Calculated properties

When NiAuSn (space group I4/mmm) is calculated with DFT (PBEsol) (remark: without LO-TO splitting), the highest optical phonon frequency at Γ is 205 1/cm.

We ran hybrid DFT (HSE06) on ScCuSi (space group P63/mmc) (-1.6% biaxial strain in the (0001) plane) (remark: without LO-TO splitting) and found that its highest optical phonon frequency at Γ is 375 1/cm.

We ran hybrid DFT (HSE06) on B20 PtAl (+3.6% uniaxial strain along [111]) (remark: without LO-TO splitting) and found that its highest optical phonon frequency at Γ is 344 1/cm.

When Ti3Rh (space group Pm-3n) is calculated with PET-OMAD-S (machine-learned potential) (remark: without LO-TO splitting), the highest optical phonon frequency at Γ is 286 1/cm.

We ran r2SCAN+D3(BJ) on GeF4 (space group I-43m) (at 1 GPa) (remark: without LO-TO splitting) and found that its highest optical phonon frequency at Γ is 755 1/cm.

When Nb3CoAl3Ga2 (space group P-62m) is calculated with DFT (PBEsol) (remark: without LO-TO splitting), the highest optical phonon frequency at Γ is 361 1/cm.

When Rb2InH5 (space group No. 107) is calculated with hybrid DFT (HSE06) (remark: without LO-TO splitting), the highest optical phonon frequency at Γ is 1610 1/cm.

When CaCdBi (space group No. 139) is calculated with hybrid DFT (HSE06) (remark: without LO-TO splitting), the highest optical phonon frequency at Γ is 175 1/cm.

We ran hybrid DFT (HSE06) on ordered AlP0.75As0.25 (space group No. 115) (-1% biaxial strain in the (001) plane) (remark: without LO-TO splitting) and found that its highest optical phonon frequency at Γ is 481 1/cm.

When LiRhF4 (space group No. 65) (-1.2% uniaxial strain along [010]) is calculated with DFT (r2SCAN) (remark: without LO-TO splitting), the highest optical phonon frequency at Γ is 571 1/cm.

When D022 TaAl3 (+2% biaxial strain in the (001) plane, other dimensions held) is calculated with DFT (r2SCAN) (remark: without LO-TO splitting), the highest optical phonon frequency at Γ is 338 1/cm.

We ran HSEsol on Mg3Au2Cu (space group No. 65) (remark: without LO-TO splitting) and found that its highest optical phonon frequency at Γ is 283 1/cm.

We ran DFT-LDA on NbAs (space group No. 109) (+5.4% shear strain between [100] and [001]) (remark: without LO-TO splitting) and found that its highest optical phonon frequency at Γ is 288 1/cm. Measurements on unstrained NbAs (body-centred tetragonal, non-centrosymmetric (C4v), I41md) find a highest zone-centre phonon of 275 cm⁻¹ (single crystal, 300 K, Raman spectroscopy).

When Cd2GeSiAs4 (space group No. 82) (at 1.5 GPa) is calculated with DFT (PBEsol) (remark: without LO-TO splitting), the highest optical phonon frequency at Γ is 382 1/cm.

We ran MACE-MPA-0 (machine-learned potential) on antiperovskite Fe3PtN (remark: without LO-TO splitting) and found that its highest optical phonon frequency at Γ is 472 1/cm.

When ScAsSe3 (space group No. 11) is calculated with DFT (PBEsol) (remark: without LO-TO splitting), the highest optical phonon frequency at Γ is 279 1/cm.

When Sr4GeSn (space group R-3m) is calculated with DFT (PBEsol) (remark: without LO-TO splitting), the highest optical phonon frequency at Γ is 124 1/cm.

We ran DFT (r2SCAN) on MgHfAg2 (space group No. 225) (remark: without LO-TO splitting) and found that its highest optical phonon frequency at Γ is 239 1/cm.

When Nb3IrPd2 (space group P4/mmm) is calculated with DFT (r2SCAN) (remark: without LO-TO splitting), the highest optical phonon frequency at Γ is 226 1/cm.

We ran DFT (r2SCAN) on MgSbSe2I (space group No. 12) (-1.6% uniaxial strain along [100]) (remark: without LO-TO splitting) and found that its highest optical phonon frequency at Γ is 259 1/cm.

When Sn3Ge2SiN8 (space group No. 160) (at 6 GPa) is calculated with DFT (PBEsol) (remark: without LO-TO splitting), the highest optical phonon frequency at Γ is 814 1/cm.

When D019 Fe3Sn (-1.2% biaxial strain in the (0001) plane) is calculated with DFT (PBEsol) (remark: without LO-TO splitting), the highest optical phonon frequency at Γ is 288 1/cm.

We ran PET-OMAD-S (machine-learned potential) on AgLa2Y (space group No. 123) (remark: without LO-TO splitting) and found that its highest optical phonon frequency at Γ is 115 1/cm.

When Sn5Si2C (space group No. 156) (at 2 GPa) is calculated with PET-OMAD-S (machine-learned potential) (remark: without LO-TO splitting), the highest optical phonon frequency at Γ is 694 1/cm.

We ran PET-MAD-S 1.6+D3(BJ) (machine-learned potential) on ordered Sn1.5Si1.5Pb (space group No. 156) (+1% biaxial strain in the (10-10) plane) (remark: without LO-TO splitting) and found that its highest optical phonon frequency at Γ is 326 1/cm.

When InGaO3 (space group No. 161) is calculated with DFT (PBEsol) (remark: without LO-TO splitting), the highest optical phonon frequency at Γ is 632 1/cm.

When Fe2Co (space group No. 164) (+3% biaxial strain in the (0001) plane, other dimensions held) is calculated with DFT (r2SCAN) (remark: without LO-TO splitting), the highest optical phonon frequency at Γ is 290 1/cm.

We ran DFT (r2SCAN) on Fr2GeCl4 (space group No. 139) (remark: without LO-TO splitting) and found that its highest optical phonon frequency at Γ is 182 1/cm.

We ran DFT (r2SCAN) on KBr2 (space group No. 12) (remark: without LO-TO splitting) and found that its highest optical phonon frequency at Γ is 200 1/cm.

When Yb2O2Se (space group No. 164) is calculated with DFT (r2SCAN) (remark: without LO-TO splitting), the highest optical phonon frequency at Γ is 444 1/cm.

When RbPdO6Br (space group No. 149) (on the lattice of CsPdO6Br) is calculated with DFT (r2SCAN) (remark: without LO-TO splitting), the highest optical phonon frequency at Γ is 662 1/cm.

When IrO2 (space group No. 136) (+2% uniaxial strain along [100], other dimensions held) is calculated with PET-OMAD-S (machine-learned potential) (remark: without LO-TO splitting), the highest optical phonon frequency at Γ is 736 1/cm. Measurements on unstrained IrO2 (rutile, P42/mnm) find a highest zone-centre phonon of 752 cm⁻¹ (A1g, highest of Raman-active modes only, Raman scattering).